DFT results

| compound | space group | case | lab value | functional | remark | result |
|---|---|---|---|---|---|---|
| rhombohedral GaAlN2 | R-3m | on the lattice of InAlN2 | - | GGA-PBEsol | - | directionally averaged hole effective mass (harmonic mean) 0.868 mₑ |
| monoclinic AlBN2 | Cm | - | - | GLLB-SC | - | directionally averaged hole effective mass (harmonic mean) 0.826 mₑ |
| tetragonal MgZnO2 | P4/mmm | - | - | AM05 | - | directionally averaged hole effective mass (harmonic mean) 0.738 mₑ |
| tetragonal CdZnS2 | P-4m2 | - | - | MS2 | - | directionally averaged hole effective mass (harmonic mean) 0.368 mₑ |
| cubic CdF2 | - | at 12 GPa | - | GGA-PBEsol | - | directionally averaged hole effective mass (harmonic mean) 2.825 mₑ |
| alpha-quartz SiO2 | P3121 | - | - | mBJ | doubtful | directionally averaged hole effective mass (harmonic mean) 4.029 mₑ |
| rhombohedral GaBP2 | R3m | - | - | LDA | doubtful: the gap is so narrow that the bands may be inverted | directionally averaged hole effective mass (harmonic mean) 0.254 mₑ |
| rhombohedral ZrSiC2 | R3m | - | - | r²SCAN | - | directionally averaged hole effective mass (harmonic mean) 0.819 mₑ |
| trigonal AlBP2 | P3m1 | - | - | GGA-PBEsol | doubtful: the gap is so narrow that the bands may be inverted | directionally averaged hole effective mass (harmonic mean) 0.408 mₑ |
| GaBNP | P3m1 | +1.2% biaxial strain in the (0001) plane | - | GGA-PBEsol | - | directionally averaged hole effective mass (harmonic mean) 0.389 mₑ; VRH shear modulus G 115.8 GPa; E_VRH 277.5 GPa; elastic stiffness c11 326.8 GPa; elastic stiffness c12 64.95 GPa |
| ScAlN2 | P4/mmm | - | - | GLLB-SC | - | directionally averaged hole effective mass (harmonic mean) 0.430 mₑ |
| NaI | Fm-3m | - | - | revTPSS | - | directionally averaged hole effective mass (harmonic mean) 0.804 mₑ |
| hexagonal LiBaAs | P-6m2 | - | - | WC | - | directionally averaged hole effective mass (harmonic mean) 0.129 mₑ |
| alpha-Li3Sb | - | - | - | GGA-PBE | - | directionally averaged hole effective mass (harmonic mean) 0.431 mₑ |
| Zr2N2S | P-3m1 | -1% biaxial strain in the (0001) plane | - | LDA | - | directionally averaged hole effective mass (harmonic mean) 0.406 mₑ |
| tetragonal InGa2AlAs4 | P-4m2 | on the lattice of InGa2AlP4 | - | PBE+D4 | - | directionally averaged hole effective mass (harmonic mean) 0.157 mₑ |
| hexagonal ZnS | - | - | hole mass = 1.4 m_e (along c, top), shear modulus = 33.3 GPa (single crystal), Young's modulus = 87.3 GPa (single crystal), C11 = 131.2 GPa, C12 = 59 GPa (single crystal, ultrasonic) | GGA-PBEsol | - | directionally averaged hole effective mass (harmonic mean) 0.426 mₑ; VRH shear modulus G 33.78 GPa; E_VRH 88.65 GPa; elastic stiffness c11 126.4 GPa; elastic stiffness c12 59.89 GPa |
| cubic BAs | F-43m | at 2.5 GPa | - | GGA-PBEsol | - | directionally averaged hole effective mass (harmonic mean) 0.231 mₑ |
| rhombohedral NaN3 | R-3m | - | - | GGA-PBEsol | - | directionally averaged hole effective mass (harmonic mean) 2.231 mₑ; elastic stiffness c11 34.85 GPa; elastic stiffness c12 12.67 GPa; elastic stiffness c13 20.45 GPa; elastic stiffness c33 95.12 GPa |
| tetragonal AlBAs2 | P-4m2 | +2% biaxial strain in the (001) plane, other dimensions held | - | WC | - | directionally averaged hole effective mass (harmonic mean) 0.204 mₑ |
| nitratine (NaNO3) | R-3c | - | - | r²SCAN | doubtful | directionally averaged hole effective mass (harmonic mean) 6.798 mₑ |
| sphalerite ZnTe | - | at 0.5 GPa | ZnTe (B3, F-43m) at ambient pressure: C11 = 71.1 GPa (single crystal, 295 K); ZnTe (F-43m) at ambient pressure: shear modulus = 23.4 GPa; ZnTe (cubic, F-43m) at ambient pressure: C12 = 40.9 GPa; ZnTe (zinc blende, F-43m) at ambient pressure: hole mass = 0.6 m_e (single value); ZnTe (zincblende, F-43m) at ambient pressure: Young's modulus = 64 GPa (isotropic polycrystal average) | GGA-PBEsol | - | directionally averaged hole effective mass (harmonic mean) 0.186 mₑ; VRH shear modulus G 24.21 GPa; E_VRH 63.24 GPa; elastic stiffness c11 75.13 GPa; elastic stiffness c12 43.91 GPa |
| oldhamite (CaS) | - | at 2 GPa | - | GGA-PBE | - | directionally averaged hole effective mass (harmonic mean) 0.494 mₑ; VRH shear modulus G 42.37 GPa; E_VRH 104.5 GPa; elastic stiffness c11 143.7 GPa; elastic stiffness c12 26.02 GPa |
| tetragonal TiSiC2 | P-4m2 | +2% biaxial strain in the (110) plane | - | GGA-PBE | doubtful: the gap is so narrow that the bands may be inverted | directionally averaged hole effective mass (harmonic mean) 1.087 mₑ |